DFT results

Q: What does HSE give for Ca9Y2O12 (space group C2/m, No. 12)?
A: The cell volume per atom is 14 Å3/atom.

Q: What does HSEsol give for Mg16Cd7Sb2Te23 (space group P1, No. 1)?
A: The cell volume per atom is 34 Å3/atom.

Task: estimate the r²SCAN result for Ti3Si3As2Te (space group Pmmn, No. 59).
Answer: cell volume per atom 17 Å3/atom

Q: What does r²SCAN give for wurtzite-derived orthorhombic ZnSnN2 (space group Pna2_1, No. 33)?
A: The cell volume per atom is 13 Å3/atom.

Q: What does r²SCAN+rVV10 give for Ge9Se16F4 (space group I-4, No. 82)?
A: The cell volume per atom is 27 Å3/atom.

Experiment gives InGaO3 (P63/mmc) a volume of 11.42 Å³/atom (diffraction).
Q: What does HSE give for InGaO3 (space group Pna2_1, No. 33)?
A: The cell volume per atom is 12 Å3/atom.

Task: estimate the r²SCAN+U result for Fe13Ti7O30 (space group P1, No. 1).
Answer: cell volume per atom 10 Å3/atom

Q: What does r²SCAN give for MgPt2Si (space group P6_3/mmc, No. 194)?
A: The cell volume per atom is 16 Å3/atom.

Task: estimate the r²SCAN result for Sc2GeS4 (space group Ima2, No. 46).
Answer: cell volume per atom 21 Å3/atom

Q: What does r²SCAN+rVV10 give for Ba3BiI3 (space group I4_132, No. 214)?
A: The cell volume per atom is 50 Å3/atom.

Task: estimate the r²SCAN result for Ba2Mg2Zn2B3As4N3 (space group P-1, No. 2).
Answer: cell volume per atom 20 Å3/atom

Task: estimate the GGA-PBEsol result for Ta2BC (space group Cmcm, No. 63).
Answer: cell volume per atom 11 Å3/atom

Q: What does r²SCAN+U give for Cu2Be3O5 (space group I-4m2, No. 119)?
A: The cell volume per atom is 8 Å3/atom.

Task: estimate the r²SCAN result for In3TaO7 (space group P-1, No. 2).
Answer: cell volume per atom 12 Å3/atom

Task: estimate the r²SCAN result for Hf3Al (space group I4/mmm, No. 139).
Answer: cell volume per atom 20 Å3/atom

Task: estimate the r²SCAN result for Ti2TaAuC2 (space group P6_3/mmc, No. 194).
Answer: cell volume per atom 13 Å3/atom

Q: What does r²SCAN+rVV10 give for CdSiN2 (space group Pna2_1, No. 33)?
A: The cell volume per atom is 12 Å3/atom.

When WO3 (P4/nmm) is measured, the volume is 13.83 Å³/atom (diffraction).
Q: What does r²SCAN give for WO3 (space group P2_1/c, No. 14)?
A: The cell volume per atom is 13 Å3/atom.

Task: estimate the r²SCAN result for KNi12Be8CdAs4 (space group Pmmm, No. 47).
Answer: cell volume per atom 13 Å3/atom

Task: estimate the r²SCAN result for Al2HfO5 (space group Pbam).
Answer: cell volume per atom 10 Å3/atom

Q: What does r²SCAN give for Ti5C4N (space group I4/m, No. 87)?
A: The cell volume per atom is 10 Å3/atom.

Q: What does r²SCAN give for Bi10Cu11Sb2S23 (space group Pm, No. 6)?
A: The cell volume per atom is 23 Å3/atom.

Task: estimate the r²SCAN+rVV10 result for ScSbO4 (space group P2_1/c, No. 14).
Answer: cell volume per atom 12 Å3/atom

Q: What does r²SCAN give for SmPd2Pb (space group P6_3/mmc, No. 194)?
A: The cell volume per atom is 21 Å3/atom.